With DFT-PBEsol, we obtain for CrNi3Zn2 [P4/mmm] a V/N of 11.2 A^3/atom. Calculations on In3Ga2N4As [R3m] with DFT-PBEsol yield a V/N of 15.9 A^3/atom. Calculations on MnCu2Ga [Fm-3m] with DFT (LDA) yield a V/N of 12.0 A^3/atom. With DFT (LDA), we obtain for CoSnGe [F-43m] a V/N of 16.5 A^3/atom. Calculations on BaAg2S2 [I41/amd] with Hartree-Fock yield a V/N of 31.4 A^3/atom. In experiments on BaAg2S2 (P-3m1), the volume is 23.97 Å³/atom (diffraction). Calculations on CuAu-ordered GaAlN2 (pressurized to 8 GPa) with DFT (LDA) yield a V/N of 10.3 A^3/atom. With r²SCAN+rVV10, we obtain for Sc3GaN4 [Cmmm] a V/N of 11.0 A^3/atom. Calculations on TaNbPt4Al6 [I4/mmm] with PET-OMat-S (machine-learned potential) yield a V/N of 15.7 A^3/atom. With DFT-r2SCAN, we obtain for CsRbIn2O4 [I-4] a V/N of 20.2 A^3/atom. Calculations on CaPbSe2 [R-3m] with DFT-HSE06 yield a V/N of 28.0 A^3/atom. With DFT-HSE06, we obtain for AgZnVSO3 [P1] a V/N of 17.7 A^3/atom. Calculations on Cr3WSb8 [P422] (-1.2% (110) biaxial strain) with DFT-HSE06 yield a V/N of 21.6 A^3/atom.